- MnZnF4 (space group Pnc2, No. 30): GGA-PBEsol (remark: not the ground state) mean atomic volume 12.1 Å³/atom
- MgLa3N (space group Pmmm), -2% biaxial strain in the (010) plane: r2SCAN+SOC mean atomic volume 27.4 Å³/atom
- BaCu2O2 (space group I41/amd, No. 141), -3% biaxial strain in the (110) plane: rigid-ion Morse (force field) (remark: doubtful: it relaxed to a cell whose proportions differ from the given one's by over 8%) mean atomic volume 15.8 Å³/atom [experiment: unstrained BaCu2O2 (I41/amd): volume 16.48 Å³/atom (diffraction)]
- UBi2O6 (space group P-3m1, No. 164), +2% biaxial strain in the (0001) plane: r²SCAN mean atomic volume 14.2 Å³/atom
- CoSiPt4 (space group Cmmm, No. 65): TM mean atomic volume 13.8 Å³/atom
- Mo2RuCo3 (space group R-3m, No. 166): GGA-PBEsol mean atomic volume 12.4 Å³/atom
- WPtGe (space group Pnma, No. 62): PET-MAD-S 1.6 (machine-learned potential) mean atomic volume 15.1 Å³/atom
- Ca3Fe2O4Cl2 (space group I4/mmm): r²SCAN mean atomic volume 14.5 Å³/atom